At the LDA level, Hf3TiC4 (space group Cmmm) shows an average DOS within approximately ±0.2 eV of the Fermi level of 0.144 states/eV per atom.
According to PBEsol, HfPd (space group No. 221) has an average DOS within approximately ±0.2 eV of the Fermi level of 0.904 states/eV per atom and a Fermi velocity averaged over the Fermi surface of 5.586 10⁵ m/s.
According to LAK, NiAgIn (space group No. 156) has a computed bandgap of 0.00 eV.
At the PBEsol level, NaZn2Ge2 (space group No. 139) (+2% uniaxial strain along [001], other dimensions held) shows an average DOS within approximately ±0.2 eV of the Fermi level of 0.192 states/eV per atom, an energy relative to the unstrained structure of 2.933 meV atom⁻¹ and an axial stress under uniaxial loading (tensile positive) of 2.453 GPa.
At the PBEsol level, ScNbO4 (space group Pmn21) (-3% uniaxial strain along [001]) shows a length of lattice vector a of 3.384 Å, a unit cell dimension b of 7.690 Å, a c-axis lattice parameter of 5.147 Å, a density ρ of 5.005 g/cm^3, a mean NN distance of 1.957 Å and a minimum first-shell coordination distance d_min of O of 1.840 Å.
According to SevenNet-0 (machine-learned potential), CsAgF2 (space group No. 166) has a V/N of 21.1 Å³ per atom.
According to PET-MAD-S 1.6 (machine-learned potential), ordered Si0.5Ge0.5 (space group No. 156) (+1% biaxial strain in the (10-10) plane) (remark: without LO-TO splitting) has a highest Γ-point phonon frequency of 477 cm⁻¹. Experimentally, Si0.5Ge0.5 (diamond-type random alloy, Fd-3m) has a highest zone-centre phonon of 490 cm⁻¹ (film, 300 K, Raman scattering).
At the WC level, niobium(II) sulfide (NbS) (space group No. 216) shows an average DOS within approximately ±0.2 eV of the Fermi level of 1.222 states/eV per atom, a Fermi velocity averaged over the Fermi surface of 3.937 10⁵ m/s and a total energy with respect to the P-6m2 structure of 705.5 meV atom⁻¹.
At the optB88-vdW level, SnNbS2Se2 (space group No. 156) shows a formation energy of -0.54 eV atom⁻¹.
According to LDA, rocksalt barium monotelluride (space group No. 225) (+1.2% uniaxial strain along [001]) has a computed E_g (direct) of 1.681 eV.
At the PBEsol level, TbTe2 (space group P4/nmm) (+2.25% biaxial strain in the (001) plane, other dimensions held) (remark: doubtful) shows an energy relative to the unstrained structure of 12.99 meV atom⁻¹.
At the HSE06 level, cubic perovskite KNiF3 (space group Pm-3m) (+3% biaxial strain in the (001) plane, other dimensions held) shows a computed bandgap of 6.09 eV. Measurements on unstrained KNiF3 (cubic perovskite, Pm-3m) find a band gap of 6.2 eV (approximate value).